{"compound": "cubic Laves phase YCo2", "space_group": "Fd-3m", "system": "+1.6% biaxial strain in the (111) plane", "measured": "unstrained YCo2 (amorphous): saturation moment per atom 1.07 μB (approximate, moment per Co atom)", "method": "mBEEF", "net spin moment [μB/atom]": 0.61}
{"compound": "RuAgCo", "space_group": "P3m1, #156", "method": "LDA", "net spin moment [μB/atom]": 0.47}
{"compound": "fct FePt", "system": "pressure: 4 GPa", "measured": "FePt (P4/mmm) at ambient pressure: net moment 1.7 μB/atom", "method": "WC", "net spin moment [μB/atom]": 1.59}
{"compound": "W2CrMn3", "space_group": "R-3m, #166", "method": "r²SCAN", "remark": "doubtful", "net spin moment [μB/atom]": 0.83}
{"compound": "Fe2CoPt3", "space_group": "Cmmm, #65", "system": "pressure: 10 GPa", "method": "vdW-DF2", "net spin moment [μB/atom]": 1.39}
{"compound": "H4CuO2F2", "space_group": "C2/m", "method": "PBEsol+SOC", "net spin moment [μB/atom]": 0.11}
{"compound": "MnPd", "space_group": "P4/mmm, #123", "system": "+1.5% [001] uniaxial strain, lateral dimensions fixed", "method": "LDA", "net spin moment [μB/atom]": 0.00}
{"compound": "Rb2AgCrI6", "space_group": "P-3m1", "method": "mBJ", "net spin moment [μB/atom]": 0.30}